Calculated properties

According to TM, BaSrZr2As4 in No. 187 (1/1 SL) has an average volume per atom of 25.2 Å^3/atom.

According to v2-sregTM, B2 PtAl in No. 221 has a density of electronic states g(E) within roughly 0.4 eV on either side of the Fermi level of 0.343 states/eV per atom.

According to GGA-PBEsol, Sc4RuCuAgGa in R-3m (2 + 2 superlattice) has an enthalpy of formation of -0.48 eV atom⁻¹.

Experiment gives CuScO2 (R-3m) an optical gap of 3.88 eV (3-layer polytype, powder, UV-vis absorption spectra). According to HSE, delafossite CuScO2 in R-3m has a calculated bandgap of 3.63 eV.

At the PBEsol+DMFT level, Rb2MnCl4 in No. 139 (remark: not the ground state) shows a largest paramagnetic-state d-shell local moment at long times of 4.843 μ_B and a maximum instantaneous local moment of a d shell of 4.859 μ_B.

When Ti (P63/mmc) is measured, the volume is 17.66 Å³/atom (diffraction). At the EAM (force field) level, Ti in P6/mmm shows an average volume per atom of 18.1 Å^3/atom.

At the LDA level, MgNbFe2 in No. 225 shows an average volume per atom of 12.8 Å^3/atom.

At the r²SCAN level, SrCaAgMg in No. 2 (2/2 SL) shows an average volume per atom of 32.7 Å^3/atom.

According to LDA, YLuNb2O8 in No. 5 (1/1 SL) (remark: doubtful: it includes the strain energy of another functional's geometry) has an enthalpy of formation of -3.56 eV atom⁻¹.

According to r²SCAN, KTiO3 in No. 12 (remark: doubtful) has a hole effective mass (harmonic mean over directions) of 3.365 m0.

At the LDA level, Sr2SiGeO6 in No. 123 (1/1 SL) shows a hole effective mass (harmonic mean over directions) of 0.911 m0 and a median ħω of optical transitions of 10.53 eV.

According to GGA-PBEsol, MoNi3 in No. 221 has a total magnetic moment per atom of 0.44 Bohr magnetons per atom.

According to TM, MgCoPtIn in P4/mmm (1 + 1 superlattice) has a density of electronic states g(E) within roughly 0.4 eV on either side of the Fermi level of 0.546 states/eV per atom.

According to RPA@r²SCAN, TaPd2Ni in No. 139 has an enthalpy of formation of -0.42 eV atom⁻¹.

According to r²SCAN, B2 MoW in No. 221 (1/1 SL) has a calculated density of 14.74 g/cc, an avg. NN distance r_NN of 2.736 Å, an a of 3.159 Å, an average distance between W and its 8 nearest neighbours of 2.736 Å and an average distance between Mo and its 8 nearest neighbours of 2.736 Å.

According to MACE-MPA-0 (machine-learned potential), AlInSe2 in No. 123 (1/1 SL) has an enthalpy of formation of -0.39 eV atom⁻¹.